crystal  space group  method  remark  mean atomic volume [Å^3/atom]  experiment
Cd2Hg4Se3S3  P1  Stillinger-Weber (force field)  -  26.5  -
ZnV2O6  Amm2  MACE-MPA-0 (machine-learned potential)  -  15.8  ZnV2O6 (C2): volume 11.07 Å³/atom (diffraction)
Ag5Cu4  P31m  DFT (PBEsol)  -  14.5  -
CuAgIn12Bi2  I4/mmm  hybrid DFT (HSE06)  -  25.8  -
Ba2CPNBr2  Cm  vdW-DF3-opt2  -  30.0  -
HfTi2Te4Se2  C2/c  rev-vdW-DF2  -  26.1  -
NiZnAl4  I41/amd  SevenNet-l3i5 (machine-learned potential)  -  16.3  -
InGa2AsSb2  Cm  PET-OMat-S (machine-learned potential)  -  29.8  -
Sr2Au3Ga6  P-62m  DFT (PBEsol)  -  20.9  -
CrPdAu2  P4/mmm  SevenNet-l3i5 (machine-learned potential)  doubtful: it relaxed to a cell whose proportions differ from the given one's by over 8%  16.9  -
ScPdCu  Cmcm  DFT (PBEsol)  -  15.9  -
HfNiGe2  Pmn21  DFT (PBEsol)  -  15.7  -
TaW4Ir5  P4/mmm  PET-OMat-S (machine-learned potential)  -  15.4  -
PtSn4  P4/nbm  DFT (PBEsol)  -  23.4  PtSn4 (Ccce): volume 23.39 Å³/atom (diffraction)
Mg3HgSe4  P-43m  PET-OMat-S (machine-learned potential)  -  27.8  -
ordered Ta0.5Nb2.5Cd2  Cmmm  DFT (r2SCAN)  -  19.2  -
β-NaGaO2  -  hybrid DFT (HSE06)  -  13.2  volume 13.12 Å³/atom (diffraction)
VPd  P4/nmm  r²SCAN+D3(BJ)+SOC  -  13.9  -
Fe5Pd7  C2/m  MEAM (force field)  -  13.8  -
InSeO3F  P21/m  hybrid DFT (HSE06)  -  15.1  -
SnO2  C2/m  DFT (r2SCAN)  -  12.8  SnO2 (P42/mnm): volume 11.97 Å³/atom (diffraction)
ordered Hf2.5Ti0.5Rh4In  P2/m  DFT (PBEsol)  -  16.5  -
PdZnF6  R-3  hybrid DFT (HSE06)  -  12.7  volume 12.10 Å³/atom (diffraction)
Ti3Al  I4/mmm  DFT (r2SCAN)  -  16.6  Ti3Al (P63/mmc): volume 16.72 Å³/atom (300 K, diffraction)